Crystal  Symmetry  Case  Theory  Remark  Calculated band gap [eV]  measured
InMnVH₆ (indium manganese vanadium hydride)  P312  -  PBEsol+DMFT  -  0.00  -
SnZrS₂Te₂  P3m1  +1.5% uniaxial strain along [11-20], other dimensions held  HISS  -  0.00  -
MnCd₂I₅Cl  Cm  -1.5% uniaxial strain along [100]  PBEsol+DMFT  -  2.67  -
CdPtSn₂O₆ (cadmium platinum tin oxide)  Cmmm  at 6 GPa  HSE06  doubtful  0.37  -
cubic Na₃Sb  Fm3̄m  +2.25% biaxial strain in the (001) plane  HSE06  -  1.04  Na3Sb (hexagonal, P63/mmc): band gap = 1.1 eV (n-type photocathode)
ZnCd₂Al₂S₆ (zinc cadmium aluminum sulfide)  P1  -  optB86b-vdW  -  2.14  -
ScInN₂ (scandium indium nitride)  Pmmn  -3% uniaxial strain along [001]  HSE06  -  2.98  -
Cu₂SiS₃  Cmc2₁  -  HSE06  -  2.41  Cu2SiS3 (phase not stated): band gap = 2.56 eV
Zn2SnGeP4  I-4  +3.6% shear strain between [100] and [001]  r2SCAN  -  1.17  -
In3BN2P2  P-4m2  +1.5% biaxial strain in the (001) plane  HISS+SOC  doubtful  0.21  -
SrBi₂O₄ (strontium bismuth oxide)  C2/m  +0.75% biaxial strain in the (100) plane  PBE0+SOC  -  4.28  -
In₆Al₂O (indium aluminum oxide)  Fm3̄m  -  HSE06  -  0.00  -
Hg₂GeSnBi₄  I4̄  -  HSE06  -  0.00  -
Cd₂Mg₂SSe₃  P3m1  -  PBEsol  -  1.23  -
w-BN  P63mc  -3% uniaxial strain along [11-20]  PBEsol  -  4.64  unstrained BN (hexagonal, P63/mmc): band gap = 6.4 eV (approximate)
Nb₃SnS₈ (niobium tin sulfide)  P3̄m1  -  r²SCAN+rVV10  -  0.00  -
CdNa₂STe  P3m1  +2.25% shear strain between [1-100] and [0001]  DD-r²SCANH  -  2.81  -
BiPO₄  Cmcm  at 2 GPa  r2SCAN  -  4.39  BiPO4 (P21/c) at ambient pressure: band gap = 3.92 eV (powder, diffuse reflectance)
KCsH₂S₂  Pm  -  evGW@r²SCAN  -  6.39  -
ottemannite Sn₂S₃  Pnma  -  HSE06  -  1.24  band gap = 1.09 eV
Ba₂MgF₆ (barium magnesium fluoride)  I4/mmm  +0.75% biaxial strain in the (001) plane  HSE06  -  9.11  -
ZnSe (zinc selenide)  P4₂/mnm  -  r2SCAN  -  2.01  ZnSe (phase not stated): band gap = 2.7 eV (300 K, direct; zincblende and wurtzite not distinguished)
HgCdMg₂SSe₃  Amm2  -  GW (G0W0 from r²SCAN)  -  2.12  -
intermetallic NbNi₂In  P4/mmm  -  SCAN  -  0.00  -
SrPt2Al9  P6/mmm  -  HSE06  -  0.00  -
AlB₄N₄P  R3m  +2.4% shear strain between [11-20] and [1-100]  r2SCAN  -  0.00  -
BAl₂P₂Sb  P3m1  -  HSE06  -  1.39  -
Ga₂In₂P₃Sb  R3m  on the lattice of In2Ga2As3Sb  PBEsol  -  0.00  -
NiAs-type TiSe  P63/mmc  +2% biaxial strain in the (11-20) plane, other dimensions held  HSE06  -  0.00  -
LaIrIn2  Cmcm  -  SOGGA  -  0.00  -
As₄Se₄Br₃Cl  Cm  on the lattice of Sb4Se4Br3Cl  rVV10  -  0.76  -
CoTiNi₂N (cobalt titanium nickel nitride)  P4/mmm  -  MS0  -  0.00  -